DFT results

orthorhombic NbW2MoSe8 (space group Pmm2, no. 25) by r²SCAN+rVV10 -> near-Fermi-level density of states (DOS, window half-width ≈ 0.4 eV) 0.235 states/eV per atom
orthorhombic BeZn2S2Se(010) surface (space group Imm2, no. 44), 22.2 Å thick film by r2SCAN -> IP 6.07 eV
Hf3S2Se2Te2, neutral S vacancy defect in a sheet, supercell size: 27 atoms by PBE -> workfunction 4.65 eV
tetragonal Ge5C (space group I-4m2, no. 119), neutral Ge vacancy defect (site 2 of 3), supercell size: 30 atoms by PBE -> near-Fermi-level density of states (DOS, window half-width ≈ 0.4 eV) 0.114 states/eV per atom
orthorhombic CuSbS2 (space group Pnma, no. 62) by PBEsol -> a 6.010 angstrom, lattice parameter b 3.768 angstrom, length of lattice vector c 14.14 angstrom; vs measured: a = 6.016, b = 3.797, c = 14.499 Å (powder XRD, on the paper's own axes)
monoclinic GeSiN2O (space group Cm, no. 8), Ga substitutional on Si, doped with 25% gallium by LDA (remark: doubtful: the run may have ended in a false, metastable or unconverged electronic or spin state) -> total magnetic moment per cell 0.010 μB, maximum site-projected spin moment 0.003 μB
KSbO3 (space group R-3), (11-20) surface, 11.0 Å film by PBE -> calculated direct gap Eg,dir 2.318 eV
monoclinic MnPS3 (space group C2/m, no. 12) by LDA (remark: not the ground state) -> magnetization M 0.95 μB/atom
CuPt-ordered GaP0.5As0.5(11-20) surface, 3.9 Å thick film by revPBE -> IP 5.38 eV
GaBSbP (space group I212121) by PBE -> mean separation ⟨d⟩ between antimony and its 4 closest neighbors 2.490 angstrom
orthorhombic Cs2PbSnBr3Cl3 (space group Cmmm, no. 65) by PBEsol -> formation energy from the elements -1.45 eV/atom
anti-bixbyite Mg3P2, Ge substitutional on P (site 2 of 2), 1 out of 16 by PBE -> total magnetic moment per cell 0.999 μB, maximum site-projected spin moment 0.225 μB
MgZn3SSeTe2 (space group Pm) by PBEsol -> electron band mass 0.13 m0
zincblende InP(110) surface (space group F-43m, no. 216), 8.3 Å thick film by revPBE (remark: doubtful: it includes the strain energy of another functional's geometry) -> surface energy 0.49 J m-2; vs measured: surface energy 0.86 J/m² ((110) face, fracture surface energy)
Heusler Co2MnGa (space group Fm-3m, no. 225), Fe substitutional on Mn, 1 out of 8 by PBEsol -> near-Fermi-level density of states (DOS, window half-width ≈ 0.4 eV) 0.581 states/eV per atom, spin polarisation in the vicinity of the Fermi level 57.38 %, total magnetic moment per cell 33.58 μB, maximum site-projected spin moment 2.646 μB
hexagonal ordered Hg0.5Zn0.5S(10-10) surface (space group P63mc, no. 186), 6.8 Å thick film by PBEsol -> calculated VBM–CBM gap 0.96 eV
zincblende AlAs(110) surface (space group F-43m, no. 216), 14.2 Å thick film by PBE+D3 -> calculated VBM–CBM gap 0.88 eV; vs measured: bulk AlAs (F-43m): band gap 2.15 eV (300 K)
fcc Pd(001) surface, 11.7 Å thick film by LDA (remark: doubtful: it includes the strain energy of another functional's geometry) -> surface energy 2.20 J m-2; vs measured: Pd (fcc, Fm-3m): mean surface energy 2.1 J/m²
orthorhombic TaWN2 (space group Imm2, no. 44), neutral antisite W on the Ta sublattice, supercell size: 32 atoms by PBE -> near-Fermi-level density of states (DOS, window half-width ≈ 0.4 eV) 0.401 states/eV per atom
hexagonal Ti3Co3SiGe2 (space group P-6, no. 174) by LDA (VWN) -> near-Fermi-level density of states (DOS, window half-width ≈ 0.4 eV) 0.797 states/eV per atom, maximum site-projected spin moment 0.000 μB
trigonal ZrNb3C2N2 (space group P3m1, no. 156) by PBEsol -> calculated VBM–CBM gap 0.00 eV
trigonal ordered Mg0.5Zn0.5O (space group P3m1, no. 156), neutral Zn vacancy defect, supercell size: 36 atoms by PBE -> mean outward displacement of first-shell atoms from the defect site 0.255 angstrom, largest displacement of a host atom 0.375 angstrom
Si2GeC (space group P3m1) by rev-vdW-DF2 -> near-Fermi-level density of states (DOS, window half-width ≈ 0.4 eV) 0.214 states/eV per atom
Zn4SnSiO8 (space group F-43m), N substituting for O (1-fold site), 1 in 32 by HSE06 -> total magnetic moment per cell 1 μB, maximum site-projected spin moment 0.482 μB